First-principles data

| crystal | space group | system | functional | remark | result | observed |
|---|---|---|---|---|---|---|
| AlSb | - | +1.5% biaxial strain in the (110) plane, other dimensions held | DFT-PBEsol | - | E_strain 5.052 meV per atom; ⟨σ_∥⟩ (tension positive) 1.823 GPa | - |
| tetragonal Ag₂CaGe₂ | I4/mmm | -2% uniaxial strain along [110] | OFR2 | - | electronic density of states near the Fermi level (within about 0.2 eV) 0.295 states/eV per atom; E_strain 1.884 meV per atom; applied uniaxial stress (σ > 0 for tension) -1.586 GPa | - |
| orthorhombic P₂W | Cmc2₁ | -2% biaxial strain in the (001) plane | HISS | - | computed energy band gap 0.00 eV | unstrained P2W (Cmc21): band gap 0 eV (a metal, no gap) |
| cubic InO₆Sr₂Ta | Fm3̄m | on the lattice of Sr2FeTaO6 | GW (G0W0@r2SCAN) | - | computed energy band gap 6.66 eV | unstrained InO6Sr2Ta (P21/c): band gap 3.84 eV (powder, diffuse reflectance) |
| monoclinic AgAl₃Cu₂S₆ | C2 | - | DSH | - | computed energy band gap 3.29 eV | - |
| tetragonal Ge₂Nb | I4/mmm | - | BEEF-vdW | - | average volume per atom 16.6 Å3/atom | - |
| monoclinic CdSSeTeZn₂ | C2 | - | DFT-PBEsol | - | formation enthalpy -0.56 eV atom⁻¹ | - |
| hexagonal GeIrZr | P6̄m2 | - | hybrid DFT (HSE06) | - | bulk modulus B_0 200 GPa | - |
| WSTe | R3m | +2% biaxial strain in the (0001) plane | r2SCAN+D3(BJ) | - | cell length a 3.412 angstrom; c 39.65 angstrom; D_calc 8.562 g/cm^3; average distance from each atom to its closest neighbor 2.535 angstrom; d_min(Te–first shell) 2.713 angstrom; longest Te–neighbour distance in the first coordination sphere 2.714 angstrom | - |
| monoclinic Br₃Te | Cm | - | HSE06+BSE | - | E_b (lowest direct exciton) 1.077 eV; first bright exciton energy E_X 2.233 eV | - |
| orthorhombic La₂Nb₃Rh₄Ta | C222 | - | DFT (r2SCAN) | - | average volume per atom 21.1 Å3/atom | - |
| monoclinic CdGe₂O₅ | C2/c | - | HSE06+BSE | - | index of refraction n at a wavelength of 589 nm accounting for electron-hole attraction 1.985 | - |
| tetragonal As₃Cs₂Mg₄Na₂Sb | I4mm | -2.4% biaxial strain in the (001) plane | DFT (r2SCAN) | - | lowest Γ-point phonon frequency excluding acoustic modes (imaginary reported as negative) 52.47 cm-1; average ε_∞ 6.243; direction-averaged n(0) 2.499 | - |
| tetragonal As₂In₇P₂Sb₃ | I4̄m2 | - | AM05 | doubtful: it includes the strain energy of another functional's geometry | formation enthalpy -0.13 eV atom⁻¹ | - |
| orthorhombic Hg₅SSe₃Te | Imm2 | - | rVV10 | doubtful: it includes the strain energy of another functional's geometry | formation enthalpy -0.08 eV atom⁻¹ | - |
| tetragonal Pt₂SiTi₃ | P4/mmm | - | HSEsol | - | single-crystal elastic constant C33 359.2 GPa; single-crystal elastic constant C44 105.1 GPa; Poisson's ratio (Voigt–Reuss–Hill average) 0.321; longitudinal sound velocity v_l (polycrystalline) 5.446 km s⁻¹; transverse sound velocity v_t of the polycrystalline aggregate 2.799 km s⁻¹; θ_D from the mean sound velocity 382.9 K | - |
| monoclinic Cl₂I₂Li₃Na | C2 | - | DFT (LDA) | doubtful | directional harmonic mean hole mass ⟨1/m_h*⟩⁻¹ 4.917 m_0 | - |
| orthorhombic RhV | Cmmm | +3% biaxial strain in the (100) plane | DFT (r2SCAN) | - | longest V–neighbour distance in the first coordination sphere 2.872 angstrom; strain component in the direction normal to (100) -2.597 % | - |
| orthorhombic BeBr₃Cs | Cmc2₁ | - | HSE06+BSE | - | index of refraction n at a wavelength of 589 nm accounting for electron-hole attraction 1.887 | - |
| Ta3Mn3Ir3Al2Tl | Imm2 | - | DFT (r2SCAN) | - | formation enthalpy -0.34 eV atom⁻¹ | - |
| LaY3PSbBi2 | Pm | - | hybrid DFT (HSE06) | - | average volume per atom 29.8 Å3/atom | - |
| rhombohedral AuCu₂Ni | R3m | - | PET-OMat-S (machine-learned potential) | - | average volume per atom 13.3 Å3/atom | - |
| CuAuCdSiTe4 | I-4 | - | DFT-PBEsol | - | computed energy band gap 0.00 eV | - |
| hexagonal C₂Hf₄SSi | P6̄m2 | - | DFT-PBEsol | without LO-TO splitting | highest phonon wavenumber at q = 0 (without LO–TO splitting) 604 cm-1 | - |